Computed values

NbTi$_3$Si$_2$Ge$_2$ in Pmm2, No. 25
functional: PET-OMAD-S (machine-learned potential)
remark: without LO-TO splitting
highest optical phonon frequency at Γ: 412 cm⁻¹

ordered Sn$_{0.5}$Ge$_{0.5}$O$_2$ in Cmmm, No. 65, +1.5% uniaxial strain along [100]
functional: rigid-ion Morse (force field)
remark: without LO-TO splitting
highest optical phonon frequency at Γ: 906 cm⁻¹

L12 Ni$_3$Ge
functional: MACE-MPA-0 (machine-learned potential)
remark: without LO-TO splitting
highest optical phonon frequency at Γ: 256 cm⁻¹

SnPtSe4, sheet, +1% biaxial strain in its plane
functional: GGA-PBEsol
remark: without LO-TO splitting
highest optical phonon frequency at Γ: 234 cm⁻¹

SrFe2ZrO6 in P4/mmm
functional: MACE-MPA-0 (machine-learned potential)
remark: without LO-TO splitting
highest optical phonon frequency at Γ: 656 cm⁻¹

fluorite ThO$_2$
functional: GGA-PBEsol
remark: without LO-TO splitting
highest optical phonon frequency at Γ: 451 cm⁻¹
measured: highest zone-centre phonon 466 cm⁻¹ (by Raman spectroscopy, on a single crystal)

TiNi$_2$Au in Fm$\bar{3}$m, No. 225
functional: GGA-PBEsol
remark: without LO-TO splitting
highest optical phonon frequency at Γ: 230 cm⁻¹

ordered Sn$_{0.5}$Si$_{0.5}$O$_2$ in Cmmm, No. 65, +1% biaxial strain in the (010) plane
functional: GGA-PBEsol
remark: without LO-TO splitting
highest optical phonon frequency at Γ: 807 cm⁻¹

Ba2ZrTiO6 in P4/mmm, on the lattice of Sr2ZrTiO6
functional: GGA-PBE
remark: without LO-TO splitting
highest optical phonon frequency at Γ: 779 cm⁻¹

Zn2SeTe in P3m1, +2% uniaxial strain along [0001]
functional: GGA-PBE
remark: without LO-TO splitting
highest optical phonon frequency at Γ: 190 cm⁻¹

GeZr$_2$O$_6$ in C222, No. 21
functional: rigid-ion Morse (force field)
remark: without LO-TO splitting
highest optical phonon frequency at Γ: 1044 cm⁻¹

Hf$_2$TiCN$_2$ in I4mm, No. 107
functional: MACE-MPA-0 (machine-learned potential)
remark: without LO-TO splitting
highest optical phonon frequency at Γ: 553 cm⁻¹

PtSi in F-43m, at 12 GPa
functional: RPBE
remark: without LO-TO splitting
highest optical phonon frequency at Γ: 396 cm⁻¹

Y$_3$GaAlN$_5$ in Cm, No. 8
functional: MACE-MPA-0 (machine-learned potential)
remark: without LO-TO splitting
highest optical phonon frequency at Γ: 578 cm⁻¹

cinnabar-type HgTe, +1% biaxial strain in the (0001) plane, other dimensions held
functional: GGA-PBE
remark: without LO-TO splitting
highest optical phonon frequency at Γ: 170 cm⁻¹
measured: HgTe (zinc blende, F-43m): highest zone-centre phonon 116 cm⁻¹ (film, 1.5 K, resonant Raman scattering)

Pb$_3$BrI$_5$ in P3m1, No. 156
functional: rVV10
remark: without LO-TO splitting
highest optical phonon frequency at Γ: 126 cm⁻¹

wurtzite AlN in P63mc, +2.4% uniaxial strain along [11-20]
functional: GGA-PBE
remark: without LO-TO splitting
highest optical phonon frequency at Γ: 701 cm⁻¹
measured: AlN (F-43m): highest zone-centre phonon 646 cm⁻¹ (film, infrared spectroscopic ellipsometry)

WNbO4 in Cmmm
functional: GGA-PBEsol
remark: without LO-TO splitting
highest optical phonon frequency at Γ: 696 cm⁻¹

Pb$_2$FeTaO$_6$ in P4/mmm, No. 123
functional: PET-OMat-S (machine-learned potential)
remark: not the ground state; without LO-TO splitting
highest optical phonon frequency at Γ: 703 cm⁻¹

SbGa$_4$AlN$_6$ in P3m1, No. 156
functional: PET-OMAD-S (machine-learned potential)
remark: without LO-TO splitting
highest optical phonon frequency at Γ: 730 cm⁻¹

MgCu$_3$O$_4$ in Cm, No. 8
functional: SevenNet-0 (machine-learned potential)
remark: without LO-TO splitting
highest optical phonon frequency at Γ: 512 cm⁻¹

CoPtCu in I4mm, No. 107
functional: PET-OMat-S (machine-learned potential)
remark: without LO-TO splitting
highest optical phonon frequency at Γ: 249 cm⁻¹

NaSr2SiI in P4mm, +2% uniaxial strain along [001]
functional: GGA-PBEsol
remark: without LO-TO splitting
highest optical phonon frequency at Γ: 251 cm⁻¹

Li$_4$BN$_2$Cl in P4/mmm, No. 123
functional: PET-MAD-S 1.6 (machine-learned potential)
remark: without LO-TO splitting
highest optical phonon frequency at Γ: 1711 cm⁻¹